Computed values

According to DFT-PBEsol, HgIn [No. 166] (+2.4% (0001) biaxial strain, out-of-plane dimension fixed) has an average DOS within approximately ±0.2 eV of the Fermi level of 0.427 states/eV per atom, a mean carrier speed at the Fermi energy of 12.41 10⁵ m/s and a mean biaxial stress (tension positive) of 1.764 GPa.
At the HSEsol level, cesium sodium yttrium chloride [No. 123] (P4/mmm atomic arrangement with 67% mixed pairs) (remark: doubtful: it includes the strain energy of another functional's geometry) shows a configurational energy (Fm-3m ordering taken as zero) of 43.77 meV/atom.
At the mBJ level, carbon dioxide [No. 194] (remark: doubtful) shows a hole eff. mass (directional harmonic avg.) of 1.335 m_e.
According to DFT-PBE, normal spinel magnesium indium oxide has a V/N of 13.2 Å3/atom.
At the PET-MAD-S 1.6 (machine-learned potential) level, Y2ScInN4 [No. 160] shows a lowest q = 0 optical phonon frequency ν_opt (minus sign if imaginary) of 94.91 cm^-1.
According to DFT-PBEsol, Cs2NaSbCl6 [P4/mmm] (P4/mmm order with 67% unlike pairs) has a configurational energy (Fm-3m ordering taken as zero) of 30.88 meV/atom.
According to DFT-PBE, PbAl2ZrO6 [No. 121] (at p = 10 GPa) has a lattice parameter along the a axis of 5.177 Å, a length of lattice vector c of 7.557 Å, a calculated density of 7.353 g/cc, an average nearest-neighbour interatomic distance of 1.984 Å and an average Zr-site bond length (4 nearest neighbors) of 2.123 Å.
According to rev-vdW-DF2, RuNbSe4 [No. 187] has a calculated density of 6.753 g/cc, an average nearest-neighbour interatomic distance of 2.553 Å, a lattice parameter along the a axis of 3.443 Å, a length of lattice vector c of 12.22 Å and an average Ru-site bond length (6 nearest neighbors) of 2.502 Å.
According to PBE+D3(BJ), TiS2 [P-3m1] (+0.5% biaxial strain in the (0001) plane) has a lowest q = 0 optical phonon frequency ν_opt (minus sign if imaginary) of 160.5 cm^-1.
According to DFT-PBE, ZrMo5N6 [C2/m] has an average DOS within approximately ±0.4 eV of the Fermi level of 0.404 states/eV per atom.
At the DFT-r2SCAN level, Ge3Si3N8 [Imm2] shows a theoretical direct gap E_g,dir of 2.697 eV.
According to DFT-PBE, Pb4SSeTe2 [No. 10] (+5.4% shear deformation between [100] and [010]) has an average nearest-neighbour interatomic distance of 3.070 Å, a smallest first-neighbour distance of tellurium of 3.202 Å and a maximum distance from Te to its first-shell neighbors of 3.304 Å.
As measured, unstrained SbNbO4 (stibiocolumbite, Pna21) has a refractive index of 2.3977 (single crystal, at 589 nm, least principal value). According to DFT-PBEsol, SbNbO4 [Pna21] (+1% biaxial strain in the (001) plane) has a lowest q = 0 optical phonon frequency ν_opt (minus sign if imaginary) of 40.77 cm^-1, an average high-frequency dielectric constant of 6.228 and a long-wavelength refractive index n_∞ averaged over polarisation directions of 2.496.
In the lab, unstrained TiN (Fm-3m) shows a volume of 9.51 Å³/atom (diffraction). At the MEAM (force field) level, titanium nitride (biaxially strained by +3.6% in the (001) plane) shows a V/N of 10.2 Å3/atom.
According to DFT-r2SCAN, TiHfCN [No. 123] (uniaxially strained by +1.6% along [001], zero transverse strain) has a lowest q = 0 optical phonon frequency ν_opt (minus sign if imaginary) of 213.2 cm^-1.
According to DFT-r2SCAN, Sn2Ge3SSe4 [Cm] has a lattice parameter along the a axis of 12.71 Å, a b lattice parameter of 5.812 Å, a length of lattice vector c of 9.045 Å, a calculated density of 5.346 g/cc, an average nearest-neighbour interatomic distance of 2.587 Å and a conventional-cell β of 131.7 deg.
At the GLLB-SC level, Ba2SrSn3O9 [No. 123] (biaxially strained by +1.5% in the (001) plane) shows a theoretical band gap of 2.84 eV.
According to DFT-r2SCAN, Au2In [P63/mmc] has a lattice parameter along the a axis of 4.787 Å, a length of lattice vector c of 5.776 Å, a calculated density of 14.74 g/cc, an average nearest-neighbour interatomic distance of 2.805 Å, a smallest first-neighbour distance of indium of 2.764 Å and a maximum distance from In to its first-shell neighbors of 3.118 Å.
According to DFT-PBEsol, Lu3NiGa5 [No. 189] (uniaxially strained by +1% along [0001], zero transverse strain) has an average DOS within approximately ±0.2 eV of the Fermi level of 0.271 states/eV per atom.
At the WC level, Ta2NbSi6 [No. 21] (biaxially strained by -1.5% in the (001) plane) shows a Fermi-level density of states of 0.378 states/eV per atom.
According to DFT-PBE, SnSiO4 [No. 3] (remark: doubtful) has a hole eff. mass (directional harmonic avg.) of 5.091 m_e.
When NaI (Fm-3m) is measured, the band gap is 5.9 eV (300 K, Tl-activated scintillator). At the GW (G0W0 from LDA) level, sodium iodide [No. 225] shows a theoretical band gap of 5.50 eV.
At the DFT-r2SCAN level, Al2NP [P-3m1] shows an average DOS within approximately ±0.2 eV of the Fermi level of 0.280 states/eV per atom and a mean carrier speed at the Fermi energy of 10.20 10⁵ m/s.
At the DFT-PBE level, Pt3Ga3BC [No. 38] shows a lattice parameter along the a axis of 2.815 Å, a b lattice parameter of 7.258 Å, a length of lattice vector c of 12.10 Å, a calculated density of 10.98 g/cc and an average nearest-neighbour interatomic distance of 2.198 Å.
At the DFT-PBEsol level, CaMgAsI [No. 25] (remark: without LO-TO splitting) shows a highest Γ-point phonon frequency of 336 cm^-1.
At the HSE06@PBE level, a nanosheet of Cd5SnO6 (remark: doubtful) shows an E_vac − E_VBM of 5.04 eV.
At the MACE-MPA-0 (machine-learned potential) level, RuAl2 [No. 139] (uniaxially strained by -1.5% along [100], zero transverse strain) (remark: without LO-TO splitting) shows a highest Γ-point phonon frequency of 429 cm^-1.
At the revPBE level, C40 niobium disilicide [No. 181] (uniaxially strained by +3% along [1-100], zero transverse strain) shows an average DOS within approximately ±0.2 eV of the Fermi level of 0.379 states/eV per atom.
According to MACE-MPA-0 (machine-learned potential), Sr2HfTiO6 [No. 225] (biaxially strained by +2.4% in the (111) plane) has a strain energy of 14.61 meV/atom and a mean biaxial stress (tension positive) of 7.268 GPa.
According to DFT-PBE, Al3P2As [No. 156] (+2.4% (0001) biaxial strain, out-of-plane dimension fixed) has a hole eff. mass (directional harmonic avg.) of 0.291 m_e, a strain energy of 14.06 meV/atom and a mean biaxial stress (tension positive) of 4.159 GPa.
At the DFT-PBEsol level, KInTe2 [No. 140] shows a theoretical direct gap E_g,dir of 1.117 eV.
According to DFT (LDA), PbSi3C2Ge2 [No. 8] has an average DOS within approximately ±0.2 eV of the Fermi level of 0.266 states/eV per atom.